Compound & Space group & System & Functional & Cell volume per atom [Å³ per atom] & expt. \\
\hline
NbWSe4 & P-6m2 & -4.5% uniaxial strain along [1-100] & r2SCAN+rVV10 & 20.9 & - \\
Pb2BiAsO6 & P4/mmm & - & PBEsol & 14.3 & - \\
SnTiO$_{4}$ & P$\bar{3}$m1 & - & PBE & 27.2 & - \\
HfNbCN & P4/mmm & - & PBEsol & 11.2 & - \\
BaHfO$_{2}$S & P4/mmm & at 3 GPa & LDA & 16.9 & - \\
ZrPd$_{5}$ & F$\bar{4}$3m & - & EAM (force field) & 16.5 & - \\
CsCl-type TmCd & Pm-3m & - & SevenNet-l3i5 (machine-learned potential) & 25.4 & volume = 24.21 Å³/atom (diffraction) \\
CdZnS$_{2}$ & P$\bar{3}$m1 & - & PBEsol & 18.0 & - \\
lithium hexafluoroplatinate(IV) & P4$_{2}$/mnm & - & PET-OMAD-S (machine-learned potential) & 11.0 & volume = 10.93 Å³/atom (150 K, diffraction) \\
MnFe$_{2}$Al & I4/mmm & at 3 GPa & PBEsol & 10.8 & - \\
ZrGe3O8 & C2/m & at 6 GPa & LDA & 9.8 & - \\
zinc-blende AlP & F-43m & +3.6% uniaxial strain along [110] & r2SCAN & 20.9 & - \\
In2GaPSb2 & I-4m2 & -2% uniaxial strain along [001] & PBEsol & 29.2 & - \\
α-Sr$_{2}$VO$_{4}$ & I4/mmm & - & PBE & 13.4 & volume = 13.22 Å³/atom (diffraction) \\
SiGe & Cm & - & GFN1-xTB (tight binding) & 23.1 & - \\
B2 LuIr & - & - & LAK & 19.2 & volume = 18.46 Å³/atom (diffraction) \\
Ni$_{8}$In$_{3}$Bi & P$\bar{6}$m2 & - & PBE & 14.5 & - \\
bcc iron & - & - & PBEsol & 10.8 & volume = 11.84 Å³/atom (diffraction) \\
Ag2InSn & Cmmm & - & PBE & 21.6 & - \\
Pb$_{6}$OTe$_{5}$ & C2/m & +1.2% biaxial strain in the (001) plane & PBE & 33.7 & - \\
HfTiSi4 & Amm2 & - & PBEsol & 15.0 & - \\
BaSrHf2O6 & Fm-3m & - & PET-MAD-S 1.6 (machine-learned potential) & 14.3 & - \\
GeSi$_{7}$ & P$\bar{4}$3m & - & Tersoff (force field) & 20.3 & - \\
Ca$_{2}$Si$_{3}$C & R32 & - & PET-MAD-S 1.6 (machine-learned potential) & 17.7 & - \\